MnCo2 (Cmcm), (001) surface, 9.7 Å film / DFT-PBEsol (remark: doubtful) / vacuum work function 5.25 eV
Ta₂WVS₈ (Pmm2) / DFT (LDA) / magnetization M 0.00 μB per atom
Al2BP2As (I-4m2), Ge substituting for B, 1 in 5 / LAK / largest atomic spin magnetic moment 0.139 μ_B
In₄Ga₂P₅As (Pm), neutral Ga monovacancy (next to 4 P), 24-atom cell, chemical potentials of the pure elements / SevenNet-0 (machine-learned potential) / E_f 2.83 eV
Fe₄CoNi₁₁ (C2/m), neutral Fe monovacancy (next to 1 Co and 11 Ni), 48-atom cell, chemical potentials of the pure elements / DFT-r2SCAN / E_f 2.07 eV
ZnS (P3m1), Sn substituting for S (site 8 of 8), 4.17% Sn / DFT-r2SCAN / theoretical largest gap near EF 0.574 eV [measured: undoped ZnS (sphalerite, F-43m): band gap 3.6 eV]
AlB2-type titanium diboride (P6/mmm) / DFT-HSE06 (remark: doubtful: it includes the strain energy of another functional's geometry) / ΔHf -1.16 eV atom⁻¹ [measured: formation enthalpy -314.9 kJ/mol (298 K, phase equilibria)]
Sr₂Cu₄AsSb₃ (P4̄m2), neutral As on the Sb site (4-fold site), 30-site supercell / r2SCAN+SOC / D(E) averaged from about 0.4 eV below to about 0.4 eV above EF 0.309 states/eV per atom
PdAu8Zn6 (R-3), (0001) surface, 10.6 Å film / DFT-r2SCAN / theoretical bandgap energy 0.00 eV
Hf₃ZrIn₃ (P6₃/m), neutral Zr self-interstitial, 28-site supercell / DFT-r2SCAN / max. displacement of host atoms 0.956 Å
YSbS₃ (P2₁/m), (010) slab, film thickness 10.1 Å / HISS / ionization potential (IP) 5.62 eV
SrCaMnO₄ (I4mm), neutral Sr monovacancy, 28-atom cell, chemical potentials of the pure elements / DFT-HSE06 (remark: doubtful: it includes the strain energy of another functional's geometry) / E_f 9.96 eV
LiSn₃BiTe₅ (R3m), (112̄0) slab, film thickness 4.4 Å / DFT-HSE06 / surface energy 0.15 J m-2
V₂SiN₂S₂ (P6̄m2), (112̄0) slab, film thickness 6.0 Å / DFT-HSE06 (remark: doubtful) / theoretical min. direct gap 0.672 eV
β-mercury sulfide, P incorporated on the S sublattice, 1 of 16 replaced / DFT-HSE06 / energy of substitution 1.73 eV
CsCaSbBr₆ (P312), (112̄0) slab, film thickness 3.7 Å / DFT-HSE06 / ⟨dNN⟩ 2.769 Å / vertical distance between the film's topmost and bottommost nuclei 3.624 Å / shortest interatomic contact 2.618 Å
Th3NpO4Se4 (I4mm) / DFT-r2SCAN (remark: doubtful) / D(E) averaged from about 0.4 eV below to about 0.4 eV above EF 0.267 states/eV per atom / spin polarisation in the vicinity of the Fermi level 86.04 %
Ag₄Zn (C2/m) / WC / D(E) averaged from about 0.4 eV below to about 0.4 eV above EF 0.269 states/eV per atom
L12 VIr₃, Cd incorporated on the vanadium sublattice, 1 of 8 replaced / rev-vdW-DF2 / D(E) averaged from about 0.4 eV below to about 0.4 eV above EF 0.666 states/eV per atom
CdZnTe2 (Pmc21), (110) surface, 7.7 Å film / HSE12 / theoretical bandgap energy 2.63 eV
zirconium germanate (ZrGeO₄) (C2/c), Fe incorporated on the Zr sublattice, 1 of 4 replaced / DFT-r2SCAN / total spin magnetic moment of the cell 4.059 μ_B / largest atomic spin magnetic moment 3.773 μ_B
Pb₆Te₃Se₂S (Pmm2) / HISS (remark: doubtful: the cell and its end members may not have kept one structure) / ΔE_mix vs. Pmmm Pb₂TeSe and Pmmm Pb₂TeS 2.125 meV/atom
Ag₄CuIn (P4/mmm), neutral Cu monovacancy, 24-site supercell / HISS / D(E) averaged from about 0.4 eV below to about 0.4 eV above EF 0.256 states/eV per atom
ZrSn₃SSe₇ (P1), Cl incorporated on the Se sublattice (site 1 of 7), 1 of 14 replaced / r2SCAN+D3(BJ) (remark: doubtful) / total spin magnetic moment of the cell 0.333 μ_B / largest atomic spin magnetic moment 0.043 μ_B
Cs₂Al₂P₂O₉ (P1̄), neutral O monovacancy (site 4 of 5), 45-site supercell / DFT-r2SCAN / average nearest-neighbor outward relaxation at the defect site -0.160 Å / max. displacement of host atoms 0.168 Å
Hg₂Mg₃STe₃Se (Pm) / DFT-PBEsol / mean atomic volume 30.3 Å³ per atom
Cs₃ClBr₂ (P3̄m1), neutral Br on the Cl site, 24-atom cell, chemical potentials of the pure elements / DFT-r2SCAN / E_f 0.28 eV
Nb₂Si₂₅C₂₇ (R3m), widely separated impurity pair / DFT-HSE06 (remark: doubtful: it includes the strain energy of another functional's geometry) / pair association energy (negative favors association) -0.116 eV
SbTeI (C2/m), neutral Sb interstitial, 36-atom cell, from the pure elements / rVV10 / E_f 1.82 eV
In₃Se (R3̄m), (101̄0) slab, film thickness 3.4 Å / DFT-r2SCAN (remark: doubtful) / D(E) averaged from about 0.2 eV below to about 0.2 eV above EF 0.328 states/eV per atom
LaPd₆In (P4/mmm), Sn incorporated on the In sublattice, 1 of 4 replaced / optB88-vdW (remark: doubtful: it includes the strain energy of another functional's geometry) / energy of substitution 0.24 eV
CoCu (P4/nmm), (100) slab, film thickness 5.4 Å / DFT-PBEsol / vacuum work function 4.82 eV